Computed values

Task: estimate the r²SCAN result for Mn1 Rh1 [Pnma].
Answer: V/N 13.9 Å^3/atom
Measurements on Mn1 Rh1 (Pm-3m) find a volume of 14.20 Å³/atom (diffraction).

Task: estimate the r2SCAN+rVV10 result for InCl [R3].
Answer: V/N 28.2 Å^3/atom
When InCl (P213) is measured, the volume is 29.56 Å³/atom (diffraction).

Q: What does PBE give for F4 Fe1 Li2 [Cmmm]?
A: The V/N is 11.4 Å^3/atom.

Task: estimate the r²SCAN result for Cd3 Pt4 Zn1 [P4/mmm].
Answer: V/N 16.3 Å^3/atom

Q: What does r2SCAN+U give for manganese difluoride [Pmn2_1]?
A: The V/N is 11.9 Å^3/atom.
As measured, MnF2 (P42/mnm) has a volume of 13.11 Å³/atom (diffraction).

Q: What does r2SCAN+rVV10 give for K3Te2Se [P-62m]?
A: The V/N is 39.1 Å^3/atom.

Q: What does r²SCAN give for RuReO4 [I41md]?
A: The V/N is 10.7 Å^3/atom.

Q: What does r²SCAN give for Se2 Tl1 Zr1 [P6_3/mmc] (no spin)?
A: The V/N is 25.4 Å^3/atom.

Task: estimate the PBE result for P2 Re2 Ta1 [Pmm2].
Answer: V/N 15.1 Å^3/atom

Task: estimate the r²SCAN result for Zr2NiSiP [P63/mmc].
Answer: V/N 16.6 Å^3/atom

Task: estimate the r²SCAN result for calcium peroxide [Pnma].
Answer: V/N 12.7 Å^3/atom

Task: estimate the r²SCAN result for Ca1 Fe2 S4 [Cccm].
Answer: V/N 21.4 Å^3/atom